* LaPdCuZn [R3m, rhombohedral], (11-20) in-plane biaxial strain of -2.4%: DFT-LDA density of states within about 0.2 eV of the Fermi energy 0.591 states/eV per atom, Fermi-surface average of vF 4.872 10⁵ m/s
* WPtAgAl [F-43m, cubic]: BLYP density of states within about 0.2 eV of the Fermi energy 1.280 states/eV per atom, Fermi-surface average of vF 1.828 10⁵ m/s
* SrMg6Al2 [P4/mmm, tetragonal]: vdW-DF-cx density of states within about 0.2 eV of the Fermi energy 0.388 states/eV per atom
* Sc2AsSe [P4/mmm, tetragonal]: rev-vdW-DF2 density of states within about 0.2 eV of the Fermi energy 0.408 states/eV per atom, Fermi-surface average of vF 6.025 10⁵ m/s
* MgZrIrMn [F-43m]: r²SCAN density of states within about 0.2 eV of the Fermi energy 0.308 states/eV per atom, Fermi-surface average of vF 4.784 10⁵ m/s, spin polarisation near the Fermi level 87.61 %, highest spin moment of any atom 4.157 μ_B
* LaMnSi [P4/nmm, tetragonal], constrained to the LaMnGe lattice: WC density of states within about 0.2 eV of the Fermi energy 0.902 states/eV per atom, spin polarisation near the Fermi level -70.70 %, highest spin moment of any atom 1.750 μ_B; vs observed: LaMnSi (P4/nmm): ordered moment 3.27 μB (for Mn, at 1.4 K, by neutron diffraction, on a polycrystal)
* Mo2Ir [I4/mmm, tetragonal]: r²SCAN density of states within about 0.2 eV of the Fermi energy 0.493 states/eV per atom, Fermi-surface average of vF 6.060 10⁵ m/s, free-carrier plasma energy averaged over all directions 6.223 eV, unscreened plasma energy in the basal plane 6.582 eV, free-carrier plasma energy in the c direction 5.434 eV, direction-averaged ρλ 9.321 10⁻¹⁶ Ω m²
* NbPdSi [I4mm, tetragonal]: rMGGAC density of states within about 0.2 eV of the Fermi energy 0.508 states/eV per atom, Fermi-surface average of vF 3.804 10⁵ m/s
* MnPtCoNi5 [P4/mmm, tetragonal]: r2SCAN+rVV10 density of states within about 0.2 eV of the Fermi energy 0.912 states/eV per atom, spin polarisation near the Fermi level -66.40 %, highest spin moment of any atom 3.637 μ_B
* Hf3NbCN3 [Pm-3m, cubic]: r²SCAN density of states within about 0.2 eV of the Fermi energy 0.325 states/eV per atom
* HfTiAg4Al2 [P-6m2, hexagonal]: HSE density of states within about 0.2 eV of the Fermi energy 0.358 states/eV per atom
* ZnInGaGeN4 [Pm]: GGA-PBEsol density of states within about 0.2 eV of the Fermi energy 0.021 states/eV per atom
* AuPt [Pmmn, orthorhombic]: HSE12s density of states within about 0.2 eV of the Fermi energy 0.564 states/eV per atom, Fermi-surface average of vF 5.450 10⁵ m/s
* Nb2Pd3 [Immm, orthorhombic], uniaxial strain ε = +3% along [010]: HSE density of states within about 0.2 eV of the Fermi energy 0.575 states/eV per atom, E(ε) − E(0) 6.788 meV per atom, longitudinal stress in uniaxial tension (+) or compression (−) 4.941 GPa
* MgPtPdGa [Pmmm, orthorhombic]: GGA-PBEsol density of states within about 0.2 eV of the Fermi energy 0.345 states/eV per atom, Fermi-surface average of vF 7.434 10⁵ m/s, GH 55.89 GPa, Young's modulus (Voigt–Reuss–Hill average) 149.5 GPa, free-carrier plasma energy averaged over all directions 7.109 eV, direction-averaged ρλ 10.14 10⁻¹⁶ Ω m²
* AlB2-type calcium disilicide, 2.5 GPa: WC density of states within about 0.2 eV of the Fermi energy 0.486 states/eV per atom, Fermi-surface average of vF 6.740 10⁵ m/s
* NiSi [P4/nmm]: r²SCAN density of states within about 0.2 eV of the Fermi energy 0.273 states/eV per atom, Fermi-surface average of vF 5.943 10⁵ m/s
* TiSnS3Te [P3m1, trigonal]: r2SCAN+rVV10 density of states within about 0.2 eV of the Fermi energy 0.520 states/eV per atom
* Ti2WZn [Fm-3m, cubic]: r2SCAN+SOC density of states within about 0.2 eV of the Fermi energy 0.883 states/eV per atom, Fermi-surface average of vF 3.015 10⁵ m/s
* PtNiSe4 [P2/m], on the lattice of PtNiS4: r2SCAN+D3(BJ) density of states within about 0.2 eV of the Fermi energy 0.435 states/eV per atom
* MoPd3Zn2 [P4/mmm, tetragonal]: r²SCAN density of states within about 0.2 eV of the Fermi energy 0.464 states/eV per atom, free-carrier plasma energy averaged over all directions 5.282 eV, unscreened plasma energy in the basal plane 5.444 eV, free-carrier plasma energy in the c direction 4.941 eV, direction-averaged ρλ 11.53 10⁻¹⁶ Ω m², ρλ figure of merit for basal-plane transport 10.60 10⁻¹⁶ Ω m²
* Ba3Y [Fm-3m, cubic]: r²SCAN density of states within about 0.2 eV of the Fermi energy 1.261 states/eV per atom, Fermi-surface average of vF 2.976 10⁵ m/s, free-carrier plasma energy averaged over all directions 2.537 eV, direction-averaged ρλ 25.65 10⁻¹⁶ Ω m²
* Hf2CdC [R-3m, rhombohedral]: SCAN+rVV10 density of states within about 0.2 eV of the Fermi energy 0.398 states/eV per atom
* WTiSiGe [Pmm2, orthorhombic]: DFT-LDA density of states within about 0.2 eV of the Fermi energy 0.414 states/eV per atom